First-principles data

cesium arsenide (Cs₃As) (space group Fm3̄m, no. 225), 2 GPa by LDA => volume 34.7 Å³ per atom [expt.: Cs3As (P63cm) at ambient pressure: volume = 46.77 Å³/atom (293 K, diffraction)]
ZrSe2 (space group Pca21) by LDA (remark: doubtful: it includes the strain energy of another functional's geometry) => energy relative to the P21/c structure 35.51 meV/atom
ordered Ge₀.₅Si₀.₅O₂ (space group Imm2, no. 44), 7.5 GPa by r²SCAN => mean electron mass 0.58 electron masses
GaAl₂PAs₂ (space group I4̄m2, no. 119), (001)-plane biaxial strain: +3%, cell clamped out of plane by GGA-PBE => mean distance to the nearest neighbour 2.489 Å, shortest distance from Ga to its first shell of neighbours 2.528 Å, longest distance from Ga to its first shell of neighbours 2.528 Å
ordered Zr₀.₅Ti₀.₅O₂ (space group I4̄m2, no. 119), biaxial ε∥ = -1.6%, (001) plane by GGA-PBE => lowest optical phonon at the zone centre (negative if imaginary) -99.62 cm⁻¹, mean electronic relative permittivity 5.547
Mg5ZnO6 (space group P-6m2) by HSE06@PBE => calculated smallest direct gap 4.583 eV
Sr₂InSbN₄ (space group C2/m, no. 12) by PET-MAD-S 1.6+D3(BJ) (machine-learned potential) => energy of formation -0.44 eV per atom
double perovskite Ba₂AgO₆I, 9 GPa by GGA-PBEsol => volume 13.9 Å³ per atom